| compound | symmetry | system | functional | remark | result | observed |
|---|---|---|---|---|---|---|
| tetragonal MoSc2O6 | I-42m, No. 121 | lattice fixed to that of Lu2MoO6 | r²SCAN | - | G_Hill 40.49 GPa; Hill-averaged Young's modulus 105.9 GPa; elastic stiffness constant C11 127.5 GPa; elastic stiffness constant C12 91.95 GPa; elastic stiffness constant C13 51.02 GPa | - |
| orthorhombic copper manganese tin sulfide | Fmm2, No. 42 | - | SevenNet-0+D3(BJ) (machine-learned potential) | - | E_f -0.5 eV/atom | - |
| trigonal CsGeO6Br | P312, No. 149 | - | GGA-PBEsol | - | static dielectric constant ε0 9 | - |
| tetragonal Ni2UGe2 | I4/mmm, No. 139 | - | HSE | - | density of states within about 0.4 eV of the Fermi energy 0.359 states/eV per atom; maximum site-projected spin moment 2.307 μ_B | - |
| Pb2SnMg2Se5 | I4mm | - | r²SCAN | - | directionally averaged hole effective mass (harmonic mean) 0.228 m_e | - |
| hexagonal CrZrN2 | P-6, No. 174 | - | TPSS | - | density of states within about 0.4 eV of the Fermi energy 0.482 states/eV per atom | - |
| tetragonal SnIn3Mg4 | P4/mmm, No. 123 | - | AM05 | doubtful | density of states within about 0.2 eV of the Fermi energy 0.413 states/eV per atom | - |
| monoclinic BiBa5AsO2 | Cm, No. 8 | lattice fixed to that of Ba5BiSbO2 | optB88-vdW | - | theoretical minimum direct energy gap 1.054 eV | - |
| tetragonal Tl3SeO4F | I4/mcm, No. 140 | uniaxial strain ∥ [001]: +2.4%, transverse dimensions constant | HSE06@PBE | - | theoretical minimum direct energy gap 4.049 eV | - |
| monoclinic ruthenium dioxide | C2/m, No. 12 | - | GGA-PBEsol | - | V/N 11 Å^3/atom | RuO2 (P42/mnm): volume = 10.45 Å³/atom (diffraction) |
| rhombohedral Zn7Mn6 | R-3m, No. 166 | - | DFT-LDA | not the ground state | density of states within about 0.4 eV of the Fermi energy 0.976 states/eV per atom; DOS spin polarization near EF -39.41 %; maximum site-projected spin moment 3.249 μ_B | - |
| rhombohedral niobium disulfide | R-3m, No. 166 | uniaxial strain ∥ [1-100]: +4.5%, transverse dimensions constant | r2SCAN+D3(BJ) | - | mean nearest-neighbour (NN) spacing 2.482 Å; minimum first-shell distance around S 2.482 Å; maximum first-shell S–neighbour separation r_max 2.502 Å | - |
| rhombohedral Sn2Ge2Pb3 | R3m, No. 160 | - | r²SCAN | - | E_f 0.2 eV/atom | - |
| hexagonal SnZnTm | P63/mmc, No. 194 | - | GGA-PBEsol | - | net spin moment 0.4 Bohr magnetons per atom | - |
| tetragonal In4NP2As | I-42m, No. 121 | - | HSE | - | theoretical energy band gap 0.3 eV | - |
| In2Ga2BAs5 | C2 | - | r²SCAN | - | E_f -0.2 eV/atom | - |
| orthorhombic CoLa2N3 | Immm, No. 71 | - | DFT-LDA | - | net spin moment 0.3 Bohr magnetons per atom | - |
| NaCl-type neptunium nitride | - | - | r²SCAN | - | net spin moment 1.8 Bohr magnetons per atom | saturation moment per atom = 0.7 μB (NaCl type) |
| theta-alumina | - | - | WC | - | directionally averaged hole effective mass (harmonic mean) 3.785 m_e | - |
| trigonal Ni2IrV2Si4 | P3m1, No. 156 | - | SCAN | - | theoretical energy band gap 0.0 eV | - |
| tetragonal Mo2Co2Si3Ge | P4mm, No. 99 | - | BEEF-vdW | - | density of states within about 0.2 eV of the Fermi energy 0.853 states/eV per atom | - |
| rhombohedral Pb3MgS3Se | R3m, No. 160 | under biaxial strain of +4.5% in the (0001) plane, other dimensions fixed | r²SCAN | - | mean nearest-neighbour (NN) spacing 2.973 Å; minimum first-shell distance around S 2.821 Å; maximum first-shell S–neighbour separation r_max 3.086 Å | - |
| rhombohedral Fe2PdCo5 | R3m, No. 160 | - | GGA-PBEsol | - | V/N 11 Å^3/atom | - |
| monoclinic Ta2SrAs2O11 | Cm, No. 8 | - | HSE | - | V/N 15 Å^3/atom | - |